Calculated properties

We ran rev-vdW-DF2 on a two-dimensional (2D) nanosheet of Ga6Te2Se3S [#8] (2 ML) and found that its mh* (harmonic average over directions) is 0.506 m0. When Ta4Se9S3 [#6] is calculated with OFR2, the electronic DOS in a window of about ±0.4 eV centered on the Fermi energy is 0.209 states/eV per atom. We ran MS-PBEl on LaN2 [#225] and found that its electronic DOS in a window of about ±0.2 eV centered on the Fermi energy is 1.389 states/eV per atom and its average Fermi velocity is 3.045 10⁵ m/s. When La3NiInS7 [#173] is calculated with r2SCAN, the total spin moment ms of the cell is 4 Bohr magnetons and the highest spin magnetic moment among all atomic sites is 1.425 Bohr magnetons. We ran PBEsol on TlSnCl3 [#161] and found that its length of lattice vector a is 7.899 Å and its c lattice constant is 17.41 Å. When the (001) facet of Ti5MnPt6 [#71] (5.9 Å thick film) is calculated with PBEsol (remark: doubtful), the electronic DOS in a window of about ±0.2 eV centered on the Fermi energy is 1.042 states/eV per atom, the spin polarisation in the vicinity of the Fermi level is -6.22 % and the highest spin magnetic moment among all atomic sites is 2.416 Bohr magnetons. We ran HSE06 on the (110) facet of Ca2Ni3O8 [#12] (10.0 Å thick film) and found that its calculated band-gap energy is 2.00 eV. When Pr2CuO4 [I4/mmm] is calculated with PBEsol, the electronic DOS in a window of about ±0.2 eV centered on the Fermi energy is 1.949 states/eV per atom, the spin polarisation in the vicinity of the Fermi level is 96.42 % and the highest spin magnetic moment among all atomic sites is 1.663 Bohr magnetons. Experimentally, Pr2CuO4 (I4/mmm) has an ordered moment of 0.4 μB (for Cu, neutron diffraction). We ran HSE06@PBE on a Ga-for-Al substitution (Ga_Al) (site 3 of 4) in Al6PAs5 [#8] (1-in-18 replacement) and found that its calculated maximum gap around the Fermi energy is 2.217 eV and its calculated highest occupied to lowest unoccupied eigenvalue gap is 2.217 eV. We ran PBEsol on the (010) surface of MgCd2Te3 [Cc] (6.9 Å film) and found that its surface energy γ is 0.34 J m-2. We ran HSE06 on a neutral Te vacancy (V_Te) (next to 2 Ge and 3 Sb) in ScGeSbTe4 [#1] (28-atom supercell) and found that its calculated maximum gap around the Fermi energy is 0.477 eV and its calculated highest occupied to lowest unoccupied eigenvalue gap is 0.477 eV. We ran PBEsol on TiNi2Al [Fm-3m] and found that its electronic DOS in a window of about ±0.2 eV centered on the Fermi energy is 0.856 states/eV per atom and its average Fermi velocity is 3.063 10⁵ m/s. We ran PET-OMat-S (machine-learned potential) on a neutral Hf vacancy (V_Hf) in Sr4HfO6 [#167] (44-site supercell, all Δμ = 0 relative to the elemental phases) and found that its defect formation enthalpy ΔHf is 13.66 eV. When HfMn2 [P63/mmc] is calculated with HSE03, the calculated band-gap energy is 0.00 eV. We ran r2SCAN on a neutral O vacancy (next to 1 Ta) in Ba2LaCo2TaO8 [P4/mmm] (28-atom cell) and found that its average nearest-neighbor outward relaxation at the defect site is 0.176 Å and its maximum host-atom displacement Δr_max is 0.241 Å. When neutral interstitial Pd (Pd_i) in Ba2SrPd9 [#12] (36-atom supercell) is calculated with r2SCAN+SOC (remark: doubtful: the average over energy may be far from the value at the Fermi level itself, and can even change the other way), the electronic DOS in a window of about ±0.4 eV centered on the Fermi energy is 0.655 states/eV per atom.